When InSbS3 (space group P3m1) is calculated with rVV10, the theoretical band gap is 0.72 eV.

We ran GGA-PBEsol on W6Cu7 (space group R-3m) (uniaxial strain ε = +1% along [1-100]) and found that its volume is 13.1 Å³ per atom.

When Tl5HF4 (space group C2/m) is calculated with r²SCAN, the energy of formation is -1.39 eV per atom.

When HfZr4Ag (space group P4/mmm) is calculated with WC, the density of states within about 0.2 eV of the Fermi level is 1.067 states/eV per atom.

When VTaS4 (space group P2/c) is calculated with GGA-PBEsol, the density is 5.727 g/cm³, the mean distance to the nearest neighbour is 2.306 Å, the lattice constant a is 5.360 Å, the lattice constant b is 6.823 Å, the lattice constant c is 5.711 Å and the β of the conventional cell is 90.52 °.

We ran HSE on InGa4P2As3 (space group Imm2) and found that its volume is 22.8 Å³ per atom.

We ran GGA-PBEsol on Be5Fe (space group F-43m) and found that its volume is 8.1 Å³ per atom.

When ZnTe (space group R3m) is calculated with DFT-LDA, the volume is 27.0 Å³ per atom. Experimentally, ZnTe (F-43m) has a volume of 28.08 Å³/atom (diffraction).